DFT results

C6H3Cl2NO2 (P2_1/m) (6 GPa) was studied in HSE06+D3(BJ), where its computed band gap equals 2.75 eV.

Within LDA, In2Ga4PSb5 (Cm) is found to have a computed band gap of 0.00 eV.

Pd2Zn3 (P-3m1) (+3% biaxial strain in the (0001) plane, other dimensions held) was studied in LDA, where its computed band gap equals 0.00 eV.

Fe2Co2Pt5Au3 (Cm) was studied in HISS, where its computed band gap equals 0.00 eV.

AsS (C2/c) (1.5 GPa) was studied in GW (G₀W₀@r2SCAN), where its computed band gap equals 1.96 eV. In experiments on AsS (α-realgar, P21/c) at ambient pressure, the band gap is 2.4 eV.

MgZn5Se2Te4 (P3m1) (+2.25% uniaxial strain along [1-100]) was studied in LDA, where its computed band gap equals 0.48 eV.

Within DD-r2SCANH, C16H11BrO (P2_1/c) (1 GPa) is found to have a computed band gap of 3.59 eV.

Si7C (Pm) was studied in rSCAN, where its computed band gap equals 0.00 eV.

Within HSE06, CsAlAsH (P3m1) (biaxially strained by +2.4% in the (0001) plane, cell otherwise fixed) is found to have a computed band gap of 2.35 eV.

Within HSE06, ZnMn2SnO6 (R3) (spins alternating (0001) planes) is found to have a computed band gap of 2.18 eV.

Within PBEsol, MgSiB4 (Immm) is found to have a computed band gap of 0.00 eV.

Within PBEsol, Co2Ge (Pnma) (FM spin arrangement) is found to have a computed band gap of 0.00 eV. In experiments on Co2Ge (hexagonal, P63/mmc), the band gap is 0 eV (metallic, no gap).

Within HSE06, HfNbSe2Te2 (C2/m) is found to have a computed band gap of 0.00 eV.

Within evGW0@PBEsol, SiO2 (C2/m) is found to have a computed band gap of 9.02 eV. In the lab, SiO2 (quartz, P3121) shows a band gap of 9.0 eV (approximate).

Within LDA, beta-brass (CuZn) (biaxially strained by +1.5% in the (111) plane, cell otherwise fixed) is found to have a computed band gap of 0.00 eV. Experimentally, unstrained CuZn (Pm-3m) has a band gap of 0 eV (metallic, no gap).

Within PBE0, GeTeF6 (R-3) (5 GPa) is found to have a computed band gap of 3.84 eV.

SiSeS (Pbcm) (ordered Pbcm structure with 67% unlike-atom pairs) was studied in mTASK, where its computed band gap equals 4.11 eV.

LuAuO2 (R-3m) was studied in DSH, where its computed band gap equals 4.16 eV.

Al5N2PAs2 (R3m) (ordered R3m structure with 10% unlike-atom pairs) was studied in PBEsol, where its computed band gap equals 0.00 eV.

Within LDA, C12H10Cl2HgN2O4 (P-1) ((001)-plane biaxial strain: -3%) is found to have a computed band gap of 2.10 eV.

GaB7N8 (Imm2) was studied in rev-vdW-DF2, where its computed band gap equals 1.08 eV.

Within sX-LDA, NiAs-type IrSn (3 GPa) is found to have a computed band gap of 0.00 eV.

Within HSE06, AsSb (C2/m) is found to have a computed band gap of 0.00 eV. In experiments on AsSb (R3m), the band gap is 0 eV (metallic, no gap).

Within optB86b-vdW, Y2ScAlN4 (C2/m) (-1% uniaxial strain along [010]) is found to have a computed band gap of 0.29 eV.

Within HSE06, ordered Sn0.5Si0.25Ge0.25O2 (I-4m2) is found to have a computed band gap of 3.68 eV.

Cu12In3Sn (P4/mmm) was studied in HSEsol, where its computed band gap equals 0.00 eV.

Within r²SCAN, Ga4N3P (R3m) (4 GPa) is found to have a computed band gap of 0.00 eV.

SrPbOSe2 (Pnma) was studied in HSE06 (remark: doubtful: the gap is so narrow that the bands may be crossed or inverted), where its computed band gap equals 0.09 eV.

Cs2UO4 (Cmmm) (+1% uniaxial strain along [100]) was studied in DD-r2SCANH (remark: doubtful: the step to a band edge, which was taken from another method's bands, may not hold here), where its computed band gap equals 6.00 eV.

CIN (R3m) was studied in LDA, where its computed band gap equals 3.99 eV.

Within LAK, RbTiSe2 (C2/c) is found to have a computed band gap of 1.13 eV.

Within WC, VNbO4 (P-4m2) is found to have a computed band gap of 0.00 eV.